As measured, unstrained Cs2AgBiCl6 (Fm-3m) has a highest zone-centre phonon of 280 cm⁻¹ (single crystal, Raman spectroscopy at 532 nm).
Q: What does r2SCAN+D3(BJ)-ATM give for Cs2AgBiCl6 double perovskite (space group Fm-3m) (-1.6% biaxial strain in the (001) plane) (remark: without LO-TO splitting)?
A: The maximum zone-center phonon frequency (no LO-TO splitting) is 293 cm⁻¹.

Q: What does BEEF-vdW give for trigonal VWS2Te2 (space group P3m1)?
A: The V/N is 22.8 A^3/atom.

Q: What does GGA-PBEsol give for tetragonal Ti3Zn2Ge (space group P4/mmm)?
A: The elastic modulus C13 is 94.27 GPa, the elastic modulus C33 is 193.1 GPa, the elastic modulus C44 is 87.47 GPa, the largest single-site spin moment (m_max) is 0.091 μ_B, the isotropically averaged Drude plasma energy is 4.241 eV and the intraband plasma energy for polarisation parallel to the basal plane is 4.840 eV.

Q: What does HSE06 give for orthorhombic MgY2Rh2 (space group Immm) (under 6 GPa pressure)?
A: The lowest q = 0 optical phonon frequency ν_opt (minus sign if imaginary) is 112.6 cm⁻¹.